DFT results

Within DFT-r2SCAN, Be2F6Hg [C2/c] is found to have a computed least direct gap of 4.03 eV.
Within DFT-HSE06, PbS3 [P-42_1m] is found to have a computed least direct gap of 1.54 eV and a computed band gap with spin-orbit coupling of 0.78 eV.
CsS2Sb [C2/c] was studied in DFT-HSE06, where its computed least direct gap equals 2.55 eV.
Within DFT-HSE06, lanthanum arsenate [I4_1/a] is found to have a computed least direct gap of 6.35 eV, a density of 5.79 g/cm³ and an energy above competing phases of 9 meV/atom.
Within DFT-HSE06, GaGeMgN3 [P2_1] is found to have a computed least direct gap of 3.81 eV and a density of 4.98 g/cm³.
Within DFT-r2SCAN, BaClO2Sb [Cmcm] is found to have a computed least direct gap of 3.35 eV.
FLuSe [P4/nmm] was studied in DFT-HSE06, where its computed least direct gap equals 1.96 eV.
Within DFT-PBEsol, CsLaGeS4 [P21] is found to have a computed least direct gap of 2.44 eV. Experiment gives CsLaGeS4 (P212121) a band gap of 3.6 eV.
CF2O3Pb2 [Cm] was studied in DFT-HSE06, where its computed least direct gap equals 4.85 eV.
Sr2AlAsO6 [Fm-3m] was studied in DFT-HSE06, where its computed least direct gap equals 3.45 eV, its density equals 5.81 g/cm³ and its energy above competing phases equals 140 meV/atom.
TlBiF4 [R-3m] was studied in r2SCAN+rVV10, where its computed least direct gap equals 4.30 eV.
CsMoAsO6 [P43] was studied in DFT-HSE06, where its computed least direct gap equals 3.37 eV.
Within DFT-HSE06, (H3O)PbI3 [R3c] is found to have a computed least direct gap of 2.72 eV.
hydrogen silsesquioxane [Fdd2] was studied in DFT-HSE06, where its computed least direct gap equals 8.40 eV.
cesium magnesium chloride [P6_3/mmc] was studied in r2SCAN+rVV10, where its computed least direct gap equals 6.15 eV. As measured, it has a band gap of 8.5 eV.
Within r2SCAN+rVV10, PoSe2 [P-3m1] is found to have a computed least direct gap of 0.56 eV.